Q: What does r²SCAN give for Al₂Se₃ (aluminium selenide) (space group Cc) ((001)-plane biaxial strain: -1%) (remark: without LO-TO splitting)?
A: The maximum zone-center phonon frequency (no LO-TO splitting) is 428 cm^-1.

In experiments on C (diamond, Fd-3m) at ambient pressure, the highest zone-centre phonon is 1332 cm⁻¹ (single crystal, T2g, Raman).
Q: What does optPBE-vdW give for rhombohedral graphite (carbon) (pressure: 3 GPa) (remark: doubtful: the k-mesh, or the interpolation on it, may be too coarse; without LO-TO splitting)?
A: The maximum zone-center phonon frequency (no LO-TO splitting) is 1553 cm^-1.

Task: estimate the MACE-MPA-0 (machine-learned potential) result for Ga₂Ir₂MgY (space group P3̄m1) ((0001)-plane biaxial strain: -1%) (remark: without LO-TO splitting).
Answer: maximum zone-center phonon frequency (no LO-TO splitting) 268 cm^-1

Task: estimate the r²SCAN result for Al₃CoIr₂Ti₃ (space group P6̄2m) (remark: without LO-TO splitting).
Answer: maximum zone-center phonon frequency (no LO-TO splitting) 390 cm^-1

Q: What does MEAM (force field) give for Co₄FeNi₃ (space group Im3̄m) (remark: without LO-TO splitting)?
A: The maximum zone-center phonon frequency (no LO-TO splitting) is 329 cm^-1.

Task: estimate the GGA-PBEsol result for AgAuCu₂Sn₂ (space group I4mm) (under +1.8% shear between [110] and [001]) (remark: without LO-TO splitting).
Answer: maximum zone-center phonon frequency (no LO-TO splitting) 186 cm^-1

Task: estimate the GGA-PBEsol result for Cu₃Sn (space group P6₃/mmc) (remark: without LO-TO splitting).
Answer: maximum zone-center phonon frequency (no LO-TO splitting) 229 cm^-1

Q: What does GGA-PBEsol give for KMgSb (space group P6₃/mmc) (remark: without LO-TO splitting)?
A: The maximum zone-center phonon frequency (no LO-TO splitting) is 273 cm^-1.

Q: What does r²SCAN give for Au₂GeHgTe₄ (space group I4̄2m) (remark: without LO-TO splitting)?
A: The maximum zone-center phonon frequency (no LO-TO splitting) is 206 cm^-1.

Task: estimate the r²SCAN result for PTi₆ (space group P3̄1m) (remark: without LO-TO splitting).
Answer: maximum zone-center phonon frequency (no LO-TO splitting) 471 cm^-1

In the lab, unstrained SnO2 (rutile, P42/mnm) shows a highest zone-centre phonon of 776 cm⁻¹ (single crystal, B2g, Raman).
Q: What does GGA-PBEsol give for pyrite-type stannic oxide (space group Pa3̄) (under uniaxial strain of +1% in the [111] direction) (remark: without LO-TO splitting)?
A: The maximum zone-center phonon frequency (no LO-TO splitting) is 627 cm^-1.

Q: What does r²SCAN give for CdF₆Tl₂Zn (space group P4/mmm) ((001)-plane biaxial strain: -1.2%) (remark: without LO-TO splitting)?
A: The maximum zone-center phonon frequency (no LO-TO splitting) is 530 cm^-1.

Task: estimate the DFT-LDA result for CaSiF6 (space group Fm-3m) (remark: without LO-TO splitting).
Answer: maximum zone-center phonon frequency (no LO-TO splitting) 739 cm^-1

Q: What does r²SCAN give for YPt2Zn (space group P4/mmm) (remark: without LO-TO splitting)?
A: The maximum zone-center phonon frequency (no LO-TO splitting) is 208 cm^-1.

Q: What does HSE give for Nb2VMo (space group Fm-3m) (remark: without LO-TO splitting)?
A: The maximum zone-center phonon frequency (no LO-TO splitting) is 255 cm^-1.

Q: What does GGA-PBEsol give for La₂NiP₂ (space group I4/mmm) (under biaxial strain of +3% in the (100) plane, other dimensions fixed) (remark: without LO-TO splitting)?
A: The maximum zone-center phonon frequency (no LO-TO splitting) is 394 cm^-1.

Q: What does MACE-MPA-0 (machine-learned potential) give for L12 TiIr3 (space group Pm-3m) (+2% biaxial strain in the (111) plane) (remark: without LO-TO splitting)?
A: The maximum zone-center phonon frequency (no LO-TO splitting) is 180 cm^-1.

Task: estimate the PET-MAD-S 1.6 (machine-learned potential) result for Cs2PbCl2At2 (space group I4/mmm) (remark: without LO-TO splitting).
Answer: maximum zone-center phonon frequency (no LO-TO splitting) 124 cm^-1

Task: estimate the r²SCAN result for Be₄O₇S (space group F4̄3m) (remark: without LO-TO splitting).
Answer: maximum zone-center phonon frequency (no LO-TO splitting) 1140 cm^-1

As measured, unstrained HfSe3 (P21/m) has a highest zone-centre phonon of 296 cm⁻¹ (298 K, Ag mode, Raman).
Q: What does rVV10 give for HfSe3 (space group P21/m) (-1.5% biaxial strain in the (001) plane) (remark: without LO-TO splitting)?
A: The maximum zone-center phonon frequency (no LO-TO splitting) is 250 cm^-1.

Q: What does r²SCAN give for Ga₂InN₂Sb (space group Cm) (remark: without LO-TO splitting)?
A: The maximum zone-center phonon frequency (no LO-TO splitting) is 594 cm^-1.

Q: What does HISS give for Ag₄CuZn (space group C2/m) (remark: without LO-TO splitting)?
A: The maximum zone-center phonon frequency (no LO-TO splitting) is 179 cm^-1.

Task: estimate the PET-OMat-S (machine-learned potential) result for C₄CrNb₃ (space group Pm3̄m) (remark: without LO-TO splitting).
Answer: maximum zone-center phonon frequency (no LO-TO splitting) 572 cm^-1

Task: estimate the PET-MAD-S 1.6 (machine-learned potential) result for AsCsLi₂ (space group R3̄m) (remark: without LO-TO splitting).
Answer: maximum zone-center phonon frequency (no LO-TO splitting) 442 cm^-1

Task: estimate the MACE-MPA-0 (machine-learned potential) result for MgZn₈ (space group I4/mmm) (remark: without LO-TO splitting).
Answer: maximum zone-center phonon frequency (no LO-TO splitting) 211 cm^-1

Task: estimate the HSE result for orthorhombic ruthenium diboride (under biaxial strain of +1% in the (100) plane, other dimensions fixed) (remark: without LO-TO splitting).
Answer: maximum zone-center phonon frequency (no LO-TO splitting) 837 cm^-1

Task: estimate the DFT-LDA result for BeSe₂Sn (space group P6₃mc) (remark: without LO-TO splitting).
Answer: maximum zone-center phonon frequency (no LO-TO splitting) 483 cm^-1

Measurements on unstrained NbS2 (3-layer polytype, R3m) find a highest zone-centre phonon of 450 cm⁻¹ (Raman spectroscopy).
Q: What does rVV10 give for 3R-niobium disulphide (under +3% shear between [112̄0] and [0001]) (remark: without LO-TO splitting)?
A: The maximum zone-center phonon frequency (no LO-TO splitting) is 370 cm^-1.

Q: What does MACE-MPA-0 (machine-learned potential) give for C₃Y₂Zr (space group I4/mmm) (remark: without LO-TO splitting)?
A: The maximum zone-center phonon frequency (no LO-TO splitting) is 515 cm^-1.

Task: estimate the GGA-PBEsol result for CuKSe (space group Cmcm) (remark: without LO-TO splitting).
Answer: maximum zone-center phonon frequency (no LO-TO splitting) 321 cm^-1

Task: estimate the SevenNet-0 (machine-learned potential) result for MnRuNiAl (space group F-43m) (+1.5% uniaxial strain along [001]) (remark: without LO-TO splitting).
Answer: maximum zone-center phonon frequency (no LO-TO splitting) 285 cm^-1

Task: estimate the r2SCAN+D3(BJ) result for Ga₂STe (space group P6₃mc) (remark: without LO-TO splitting).
Answer: maximum zone-center phonon frequency (no LO-TO splitting) 314 cm^-1